First-principles data

hybrid DFT (HSE06) run on rhombohedral AcP (No. 166) finished: calculated direct gap Eg^dir = 0.85 eV, calculated Eg (with SOC) = 0.57 eV
r²SCAN+U run on triclinic Y₁₈MnMo₅O₃₆ (No. 2) finished: volume = 14 Å3/atom
DFT-PBEsol run on orthorhombic Au₂CuAl (No. 25) finished: ρ = 13.43 g/cm3, energy above the convex hull of competing phases = 25 meV atom⁻¹, total DOS at the Fermi energy = 0.28 per eV per atom
RPA, on RPBE's structures run on monoclinic Ti₁₂Pt₂Au₄C₉(001) (No. 12), sites: 1 finished: ΔE_F* (RPA) = 0.46 eV
DFT (r2SCAN) run on ThCr2Si2-type LaIr₂Si₂ finished: ρ = 10.90 g/cm3, energy above the convex hull of competing phases = -87 meV atom⁻¹, cohesive energy Ec = 6.63 eV per atom, total DOS at the Fermi energy = 0.31 per eV per atom
optB86b-vdW run on GeS (P63mc) finished: net spin moment = 0.0 μB/atom
r²SCAN+rVV10 run on monoclinic Mg₂HfSn₂Se₈ (No. 4) finished: bulk modulus K = 47 GPa
DFT (r2SCAN) run on ZrVIr (Amm2), (113) surface finished: surface formation energy = 2.7 J/m2
DFT-PBEsol run on tetragonal Ca₂GeSiN₄ (No. 82) finished: shear modulus G = 66 GPa, tensile modulus = 169 GPa
DFT (r2SCAN) run on orthorhombic Nb₄PtZn₂(112) (No. 65) finished: surface formation energy = 2.3 J/m2
r²SCANh run on schiavinatoite (NbBO₄) finished: calculated direct gap Eg^dir = 4.05 eV, calculated Eg (with SOC) = 4.03 eV, ρ = 5.28 g/cm3, energy above the convex hull of competing phases = -57 meV atom⁻¹; vs experiment: density = 5.27 g/cm³ (zircon type, X-ray density)
hybrid DFT (HSE06) run on trigonal AlSi₂C₂N (No. 156) finished: calculated bandgap energy = 0.8 eV
r²SCAN+rVV10 run on orthorhombic BeGaAsTe (No. 31) finished: shear modulus G = 45 GPa, tensile modulus = 110 GPa
DFT (r2SCAN) run on cubic CoBe₄Si (No. 216) finished: net spin moment = 0.0 μB/atom
DFT (r2SCAN) run on Ti3Co4Be7Si (Fm-3m) finished: bulk modulus K = 172 GPa
r²SCAN, against HSE06's band edges run on orthorhombic Ga₃Al₄SbAs₆ (No. 44), hydrogen at an interstitial site (Hᵢ) finished: defect donor level below the conduction band edge = 1.13 eV, defect acceptor level above the valence band edge = 0.25 eV, trap depth of the deepest defect level, relative to the nearest band edge = 0.25 eV, defect formation energy of interstitial hydrogen in the +1 charge state for EF at the top of the valence band = 1.74 eV
r²SCAN with independent particles and HSE06's gap run on NdZnAsO (P4/nmm), gap: HSE06, wavelength: 589, thickness: 500 finished: polarization anisotropy of the absorption onset = 0.37 eV, abs. coeff. (589 nm) = 0.05 per μm, photovoltaic efficiency limit for an absorber thickness of 500 nm = 4.6 %, ε∞ (IPA) = 8.69
r²SCAN+U+rVV10 run on monoclinic CuP₂O₆(110) (No. 15) (remark: may be polar) finished: surface formation energy = 0.9 J/m2
r²SCAN+rVV10 run on tetragonal NaAlSe₂ (No. 140) finished: volume = 23 Å3/atom; vs experiment: NaAlSe2 (C2/c): volume = 24.88 Å³/atom (diffraction)
DFT (r2SCAN) run on hexagonal HfTaN₂(10-10) (No. 194) finished: work function = 3.5 eV
DFT (r2SCAN) run on Sc2Hf3B2C4 (R-3m) finished: volume = 12 Å3/atom
DFT (r2SCAN) run on orthorhombic Sc₂MgSb₂Te (No. 71) finished: bulk modulus K = 60 GPa
DFT (r2SCAN) run on tetragonal CaNdNi₄P₄ (No. 123) finished: shear modulus G = 84 GPa, tensile modulus = 208 GPa
DFT (r2SCAN) run on hexagonal Ta₈C₅(10-10) (No. 186) finished: work function = 4.1 eV